r2SCAN predicts that ordered In$_{0.5}$Ga$_{0.25}$Al$_{0.25}$As (space group R3m) has a lowest ω$_{opt}$(Γ) (< 0 if imaginary) of 39.72 cm-1.
PBEsol predicts that Co$_{3}$Mn (space group R$\bar{3}$m) (using the RuCo$_{3}$ cell parameters) (remark: doubtful) has an electronic DOS in a window of about ±0.2 eV centered on the Fermi energy of 1.605 states/eV per atom, a mean carrier speed at the Fermi energy of 2.672 10⁵ m/s, a spin polarization near the Fermi level of -31.71 % and a highest spin magnetic moment among all atomic sites of 1.655 Bohr magnetons. Experiment gives unstrained Co0.75Mn0.25 (alloy, Fm-3m) an ordered moment of 0.6 μB (for Co, average moment).